Computed values

Formula	Space group	System	Theory	Remark	Result	expt.
AgPbOBr	P4/nmm	-	HSE06+D3	-	magnetic moment per atom 0.00 μB/atom	-
TiPt	Cmcm	(111) slab	DFT (PBE)	-	surface formation energy 1.64 J/m2	-
Na3ScBr6	R-3	-	r²SCAN+rVV10	-	D_calc 3.46 g/cc; decomposition energy ΔE_d (compound minus competing phases) 27 meV/atom; crystal binding energy relative to isolated atoms 3.48 eV per atom	-
Y2CuO2BrCl2	Pm	spin-restricted	r²SCAN+rVV10	-	calculated bandgap energy 0.39 eV	-
TmNi2P2	Pnma	(001) slab	DFT (r2SCAN)	on (001), nearest to Ni and Tm	r²SCAN co-adsorption energy of adjacent CH4 fragments 0.54 eV	-
Cu on B in FER-type silica with 0 Ge	-	-	the DFT code (rVV10)	-	N2 binding energy 85.2 kJ mol⁻¹; CO2 binding energy 48.8 kJ mol⁻¹; D_calc 1.95 g/cc; diameter of the largest sphere that can pass through the pores 3.5 Å	-
MoS2 doped with phosphorus (10^19.3 cm⁻³) and oxygen (10^16.6 cm⁻³) and annealed at 600 °C following growth at 1100 °C in 10^−4 bar of hydrogen with anion share 0.55	-	-	r²SCAN	hydrogen from H2 or its compound with the anion, whichever gives it the lower chemical potential; in holes, at the solubility limit	log10 of the doping limit in cm⁻³ 18.80	-
Ba2PI	R-3m	-	r²SCAN+rVV10	-	D_calc 4.50 g/cc; decomposition energy ΔE_d (compound minus competing phases) -84 meV/atom; crystal binding energy relative to isolated atoms 4.07 eV per atom	density 4.48 g/cm³ (anti-α-NaFeO2 type)
cryolite-type Na3GaF6	-	-	PET-MAD corrected by r²SCAN, by classical dynamics	-	E_a for Na diffusion (2% Na-site vacancies, DFT-corrected MLIP-MD) 0.45 eV	-
sinhalite (MgAlBO4)	-	-	hybrid DFT (HSE06)	-	calculated bandgap energy 8.31 eV	-
RbSrBr3	Pnma	-	an estimate of Eu²⁺'s light (r²SCAN+U ΔSCF and a learned potential's force constants)	-	estimated Stokes shift of divalent europium luminescence 0.15 eV; estimated Eu(II) PL linewidth at T = 300 K 149 meV	-
BaPbTi2O6	P4mm	-	DFT (r2SCAN)	-	D_calc 6.84 g/cc; decomposition energy ΔE_d (compound minus competing phases) 6 meV/atom; crystal binding energy relative to isolated atoms 6.08 eV per atom	-